First-principles data

Within PBEsol, ScVCd (space group I4mm) is found to have a mean density of states in a window of roughly ±0.2 eV centred on E_F of 0.769 states/eV per atom and a ⟨v_F⟩ of 2.524 10⁵ m/s.
gamma′-Ni3Al (space group Pm-3m) (at 16 GPa) was studied in PBEsol, where its total magnetic moment per atom equals 0.15 μB per atom. When Ni3Al (L12, Pm-3m) at ambient pressure is measured, the saturation moment per atom is 0.0575 μB.
CdI2-type tin(IV) selenide (-2.25% uniaxial strain along [1-100]) was studied in PBE+D3(BJ), where its lowest optical-branch frequency at the BZ center (negative for an imaginary mode) equals 121.7 1/cm.
HfZr6CN6 (space group Cm, no. 8) was studied in LDA, where its mean density of states in a window of roughly ±0.4 eV centred on E_F equals 0.300 states/eV per atom.
Within rev-vdW-DF2, TiTaWN3 (space group Pm, no. 6) (at 3 GPa) is found to have a mean density of states in a window of roughly ±0.4 eV centred on E_F of 0.201 states/eV per atom.
Within PET-OMat-S (machine-learned potential), FePtNi4 (space group P3m1) (+0.5% biaxial strain in the (0001) plane) is found to have an E(ε) − E(0) of 0.716 meV atom⁻¹ and a mean in-plane stress σ_∥ (positive = tensile) of 1.888 GPa.
ordered Cd0.75Zn0.25Te (space group Cm, no. 8) was studied in PBE, where its E_f equals -0.45 eV/atom.
hexagonal boron nitride (-1.6% uniaxial strain along [1-100]) was studied in rev-vdW-DF2, where its volume per atom equals 8.8 Å3/atom. Experimentally, unstrained BN (P63/mmc) has a volume of 9.04 Å³/atom (diffraction).